Computed values

Formula; Space group; System; Theory; Remark; Result; observed
B2AsSb; R3m; -; PBEsol; -; "elastic constant C13 39.19 GPa; elastic constant C33 287.8 GPa; elastic constant C44 92.24 GPa; Poisson's ratio (Hill average) 0.167; Vickers hardness (empirical estimate) 15.31 GPa; longitudinal speed of sound in a polycrystal 6.632 km/s"; -
BaSn; Cmcm; -; PBEsol; -; volume 38.1 Å³/atom; volume 38.53 Å³/atom (diffraction)
CNRuTi; P3m1; -; PET-OMat-S (machine-learned potential); without LO-TO splitting; top optical phonon 685 cm-1; -
wurtzite silicon carbide; -; under 4 GPa; PBEsol; without LO-TO splitting; top optical phonon 845 cm-1; SiC (3-layer polytype, F-43m) at ambient pressure: highest zone-centre phonon 795 cm⁻¹ (Raman)
B1 scandium mononitride; -; +1% uniaxial deformation along [001]; r2SCAN; -; "density 4.279 g/cm³; mean distance to the nearest neighbour 2.244 Å; shortest distance from Sc to its first shell of neighbours 2.244 Å; longest distance from Sc to its first shell of neighbours 2.272 Å; mean transverse strain -0.207 %"; unstrained ScN (cubic, Fm-3m): density 4.21 g/cm³ (theoretical (fully dense) density)
As2CaMg2; P-3m1; -; PBEsol; -; theoretical smallest direct gap 1.584 eV; -
hcp cadmium metal; -; -; PBEsol; -; "resistivity from phonons at 300 K (in the basal plane) 7.271 μΩ cm; resistivity from phonons at 300 K (along c) 9.025 μΩ cm; electron-phonon coupling constant λ 0.432; electrons' mean free path at 300 K 16.32 nm"; resistivity 6.8 μΩ cm (in the basal plane, 298 K), resistivity 7.79 μΩ cm (hexagonal, single crystal, along c, 273 K), electron–phonon coupling constant 0.38 (hcp)
cubic NaO4Cl; F-43m; -; GW (G₀W₀@PBE); -; theoretical smallest direct gap 7.680 eV; -
α-quartz silicon dioxide; P3221; -; LDA; -; mean electron mass 0.49 m_e; SiO2 (amorphous): electron mass 0.5 m_e (film, tunnelling effective mass, thermally grown thin oxide, Fowler-Nordheim tunnelling)
Al2Cu; P-3m1; -; SevenNet-l3i5 (machine-learned potential); -; energy of formation -0.08 eV/atom; Al2Cu (θ, I4/mcm): formation enthalpy -40.2 kJ/mol, or -0.139 eV/atom
rock-salt ScAs; Fm-3m; at 4 GPa; PBEsol; -; volume 19.0 Å³/atom; ScAs (Fm-3m) at ambient pressure: volume 20.39 Å³/atom (diffraction)
CuO2Rh; R-3m; in the CuAlO2 lattice; SCAN; -; theoretical band gap 1.30 eV; unstrained CuO2Rh (3-layer polytype, R-3m): band gap 1.9 eV (powder, absorption edge in diffuse reflectance)
zinc-blende CdTe; F-43m; +1.5% biaxial strain in the (001) plane, other dimensions held; PW91; -; mean electron mass 0.05 m_e; unstrained CdTe (F-43m): electron mass 0.096 m_e
CuIr; P4/mmm; -; PET-OMAD-S (machine-learned potential); -; "transverse speed of sound in a polycrystal 2.224 km/s; elastic Debye temperature 317.5 K"; -
Ba4S3O; Pm-3m; -; PBE; doubtful: it includes the strain energy of another functional's geometry; energy of mixing from BaS and BaO in the Fm-3m structure 124.3 meV/atom; -
La3Zn2Ag; P-3m1; -; LDA; -; density of states within about 0.4 eV of the Fermi level 1.039 states/eV per atom; -
InAlSb2; P-4m2; on the lattice of GaAlSb2; PBEsol; -; mean electron mass 0.26 m_e; -
Rh2CuAl; Pmm2; -; PBEsol; -; "lowest optical phonon at the zone centre (negative if imaginary) 111.6 cm⁻¹; electron-phonon coupling constant λ 0.250; electrons' mean free path at 300 K 10.21 nm"; -
AsGaPTl; R3m; -; PET-OMAD-S (machine-learned potential); -; volume 24.9 Å³/atom; -
B2PSb; R3m; +1.5% uniaxial deformation along [0001]; r2SCAN+D4; -; mean electron mass 0.30 m_e; -
LiInGe; F-43m; on the lattice of LiInSn; PBEsol; -; "mean distance to the nearest neighbour 2.893 Å; mean distance from the Ge site to its 8 nearest neighbours 2.893 Å"; -
ordered Mg0.5Zn0.5Se; P-4m2; -; PBEsol; -; bulk modulus 56 GPa; -
SrSn3Te4; Pm-3m; -; r2SCAN; doubtful; energy of mixing from SnTe and SrTe in the Fm-3m structure 30.95 meV/atom; -
sederholmite (nickel(II) selenide); -; -; MACE-MPA-0 (machine-learned potential); -; bulk modulus 113 GPa; -